1. Ag2Se in P212121, S substituting for Se, 1 in 8: PBEsol lattice constant a 4.482 Å, lattice constant b 6.898 Å, lattice constant c 7.309 Å, mean distance from the doped site to its 6 nearest neighbours 2.590 Å, change in volume per atom -1.181 %
2. Al4CuIr (100) in I422, tetragonal, film 9.0 angstroms in thickness: PBEsol surface energy 1.72 J/m2
3. Ga2InSc3N6 in Cm, monoclinic, lead replacing indium (Pb_In), 1 in every 4 substituted: LDA (remark: doubtful) net spin moment of the cell 0.399 μB, largest spin moment on one atom 0.125 μB
4. Al5Ni2PtRu2 in P4/mmm, tetragonal: PET-OMat-S (machine-learned potential) bulk modulus 174 GPa
5. W2NbSiGe5 in Cm, monoclinic: PBE (remark: doubtful: it includes the strain energy of another functional's geometry) energy of formation -0.02 eV/atom
6. AgBaAs (11-20) in P63/mmc, hexagonal, film 9.1 angstroms in thickness: HSE06 computed smallest direct gap 0.971 eV
7. TaScB4 in Pmmm, orthorhombic, neutral hydrogen interstitial (H_i), 24-atom simulation cell, with respect to the elemental phases: optB88-vdW (remark: doubtful: it includes the strain energy of another functional's geometry) defect formation energy 1.56 eV
8. CoNiGeSi in Pmc21: MACE-MPA-0 (machine-learned potential) energy of formation -0.38 eV/atom
9. SnZnHf4 (010) in C2/m, monoclinic, film 3.6 angstroms in thickness: LDA surface energy 2.19 J/m2
10. silicon, neutral lithium interstitial (Li_i), 32-atom simulation cell, with respect to the elemental phases: LDA defect formation energy 0.08 eV
11. ordered Ge1.5Si1.5C in P3m1, trigonal, tin replacing germanium (Sn_Ge) (next to 1 Ge and 3 Si), 1 in every 12 substituted: PBE+D3 density of states within about 0.4 eV of the Fermi level 0.157 states/eV per atom
12. ordered AlP0.8As0.2 in Cm, monoclinic, neutral phosphorus vacancy (V_P) (site 1 of 2), 30-atom simulation cell, with respect to the elemental phases: SCAN (remark: doubtful: it includes the strain energy of another functional's geometry) defect formation energy 4.74 eV
13. rutile-type silica, fluorine replacing oxygen (F_O), -3.6% biaxial strain in the (001) plane, 1/16 doping: PBE lattice constant a 4.081 Å, lattice constant c 2.833 Å, mean distance from the doped site to its 3 nearest neighbours 1.938 Å, change in volume per atom 3.070 %
14. ordered AlTa0.5Nb0.5O4 in Cm, monoclinic: PBE mean electron mass 1.54 m_e
15. WTaN2 (100) in Imm2, orthorhombic, film 5.8 angstroms in thickness: r²SCAN density of states within about 0.2 eV of the Fermi level 0.590 states/eV per atom
16. ordered Ta0.5Nb0.5C (110) in P4/mmm, tetragonal, film 8.9 angstroms in thickness: PBEsol (remark: doubtful) density of states within about 0.2 eV of the Fermi level 0.419 states/eV per atom
17. tin(IV) fluoride in I4/mmm, tetragonal, atomically thin sheet, 2 monolayers: HSE06@PBE computed band gap 6.16 eV
18. HfZrO4 in Pmmn, (100) surface, 5.4 Å film: r²SCAN (remark: doubtful: it includes the strain energy of another functional's geometry) surface energy 1.95 J/m2
19. ZrHfCN in R3m, rhombohedral, molybdenum replacing hafnium (Mo_Hf), 1 in every 7 substituted: r2SCAN+SOC (remark: doubtful: it includes the strain energy of another functional's geometry) substitution energy 2.65 eV
20. 2H-tungsten ditelluride in P63/mmc, hexagonal, atomically thin sheet, layer number N = 1: LDA electron affinity 3.79 eV
21. cesium hexafluorozirconate (10-10) in P-3m1, trigonal, film 10.7 angstroms in thickness: HSE06@PBE computed band gap 8.49 eV
22. BiSb3Se3Te3 in Cm, monoclinic, bromine replacing selenium (Br_Se) (next to 6 Sb), 1 in every 9 substituted: PBEsol+D3 computed gap between filled and empty levels 0.000 eV
23. aluminum niobate in Pnc2, orthorhombic, neutral native oxygen interstitial (O_i), 48-atom simulation cell: PBEsol computed widest gap near the Fermi level 3.093 eV, computed gap between filled and empty levels 3.093 eV
24. SnCsIBr2 in P4/mmm, tetragonal: r²SCAN (remark: doubtful: the cell and its end members may not have kept one structure) energy of mixing from CsSnI3 and CsSnBr3 in the Pm-3m structure 5.457 meV/atom
25. zinc-blende InP in F-43m, neutral In interstitial, 32-atom cell, P-rich: WC (remark: doubtful: it includes the strain energy of another functional's geometry) defect formation energy 3.74 eV
26. TiVSi4 in F222: PBE volume 13.4 Å³/atom
27. Ti4Hf2C3N3 in P1, triclinic, fluorine replacing carbon (F_C) (site 3 of 3), 1 in every 6 substituted: r²SCAN substitution energy -2.23 eV
28. hexagonal germanium dioxide: MACE-MPA-0 (machine-learned potential) shear modulus (Hill average) 26.09 GPa, Young's modulus (Hill average) 64.64 GPa, elastic constant C11 62.83 GPa, elastic constant C12 23.03 GPa, elastic constant C13 26.75 GPa, elastic constant C33 102.6 GPa; vs observed: C11 = 68.1 GPa (single crystal, Brillouin scattering), C12 = 25.1 GPa (single crystal, Brillouin scattering), C13 = 32 GPa (single crystal, Brillouin scattering), C33 = 118.8 GPa (single crystal, Brillouin scattering); GeO2 (amorphous, glass): Young's modulus = 43.3 GPa; GeO2 (amorphous, vitreous): shear modulus = 18.1 GPa (298 K)
29. WNbSi4 in Cmmm, orthorhombic, neutral silicon vacancy (V_Si) (next to 3 Nb, 5 Si and 2 W), 36-atom simulation cell: r²SCAN mean outward shift of the defect site's first shell of neighbours 0.019 Å, largest shift of a host atom 0.082 Å
30. ZrNi4As2 in P42/mnm, (001) surface, 3.7 Å film: WC density of states within about 0.2 eV of the Fermi level 0.997 states/eV per atom
31. Ga4TeSeS2 in P3m1, neutral Te-on-Ga antisite (site 4 of 4), 32-atom cell: PBE+D3(BJ) mean outward shift of the defect site's first shell of neighbours 0.309 Å, largest shift of a host atom 0.359 Å
32. Ga2AlLi3S6 in C2, monoclinic: r2SCAN+D3(BJ)-ATM energy of formation -1.12 eV/atom